Ba3V3C2O12 (space group P-62m) was studied in DFT (r2SCAN), where its net moment equals 0.25 μB per atom.
B2GaN3 (space group Imm2) ((001) plane strained biaxially by +1.6%) was studied in GW (G₀W₀@PBEsol), where its computed band gap equals 4.35 eV.
N3Nb2Ta (space group C2/m) was studied in DFT (r2SCAN), where its lattice constant a equals 12.32 Å, its lattice constant b equals 2.966 Å, its lattice constant c equals 7.596 Å, its density equals 10.62 g/cm³, its mean distance to the nearest neighbour equals 2.202 Å and its β of the conventional cell equals 112.9 °.
Within Stillinger-Weber (force field), Hg4SeTe3 (space group P-43m) is found to have a volume of 32.2 Å³ per atom.
Within DFT (PBEsol), CSiV2 (space group R-3m) ((0001) plane strained biaxially by +2.25%) is found to have a volume of 11.6 Å³ per atom.
vacancy-ordered double perovskite Cs2I6Te was studied in DFT (PBEsol), where its energy of formation equals -1.06 eV per atom.
C2CuGaO6 (space group R-3) was studied in MACE-MPA-0 (machine-learned potential) (remark: without LO-TO splitting), where its top optical phonon equals 1330 cm⁻¹.
CGe3Si3Sn (space group Cm) ((001) plane strained biaxially by -2.25%) was studied in DFT (PBE) (remark: doubtful: the gap is so narrow that the bands may be inverted), where its mean electron mass equals 0.25 electron masses.
GeN4Si2 (space group P21/m) (uniaxial [010] strain of +1.6%) was studied in HSE06@PBE, where its computed smallest direct gap equals 5.308 eV.
Within DFT (PBEsol), LaLuMgO4 (space group I4mm) (at 1.5 gigapascals) is found to have a mean electron mass of 0.53 electron masses.
gamma-CuTi (space group P4/nmm) (uniaxial [001] strain of -3%) was studied in DFT (PBE), where its mean transverse strain equals 1.123 %.
S2SeZn3 (space group P3m1) ((11-20) plane strained biaxially by +1.2%) was studied in GW (G₀W₀@PBEsol), where its computed smallest direct gap equals 2.128 eV.
Measurements on unstrained BaO3Ti (P4mm) find a highest zone-centre phonon of 515 cm⁻¹ (single crystal, Raman). Within rigid-ion Morse (force field), cubic BaO3Ti ((001)-plane biaxial strain: -4.5%, cell clamped out of plane) (remark: without LO-TO splitting) is found to have a top optical phonon of 753 cm⁻¹.
Within DFT (PBEsol), CaHfPd7Hg3 (space group Pm) is found to have a mean distance from the Pd site to its first shell of neighbours of 2.816 Å.
Within DFT (PBE), polarite (BiPd) ((001) plane strained biaxially by -0.5%) (remark: doubtful) is found to have an energy relative to the unstrained cell of 0.359 meV/atom.
GeN8Si5 (space group Pm) ((001) plane strained biaxially by +1.5%) was studied in DFT (LDA), where its mean electron mass equals 0.51 electron masses.
Within DFT (PBEsol), Ta2W3 (space group C2/m) is found to have a mean distance from the Ta site to its 14 nearest neighbours of 2.953 Å.
Within DFT (r2SCAN), Be3HgO4 (space group I-42m) is found to have an energy of formation of -2.03 eV per atom.
Al3PAs2 (space group P3m1) was studied in DFT (r2SCAN) (remark: doubtful: it includes the strain energy of another functional's geometry), where its energy of formation equals -0.67 eV per atom.
AlN2Y (space group P-4m2) was studied in HSE06@PBE, where its computed smallest direct gap equals 3.649 eV.
AgAuSn (space group I4/mmm) (+1.5% uniaxial strain along [110]) was studied in RPBE, where its density of states within about 0.2 eV of the Fermi level equals 0.344 states/eV per atom.
AgBr2K (space group P-3m1) was studied in rSCAN, where its hole mass (harmonic mean over directions) equals 1.155 m_e.
When Ag (Fm-3m) is measured, the C44 is 46.12 GPa (single crystal, 293 K, adiabatic), the Poisson's ratio is 0.37 (polycrystal, 295 K), the longitudinal speed of sound is 3.65 km/s (isotropic), the transverse speed of sound is 1.61 km/s (polycrystal, 295 K) and the Debye temperature is 226 K (fcc, calorimetric, low-temperature limit). Within DFT (PBEsol), Ag (space group Fm-3m) is found to have an elastic constant C44 of 53.60 GPa, a Poisson's ratio (Hill average) of 0.366, a longitudinal speed of sound in a polycrystal of 3.933 km/s, a transverse speed of sound in a polycrystal of 1.808 km/s and an elastic Debye temperature of 237.5 K.
Within PET-OMAD-S (machine-learned potential), Ge3Si4Sn3 (space group Imm2) ((100) plane strained biaxially by +2.4%) is found to have a volume of 25.6 Å³ per atom.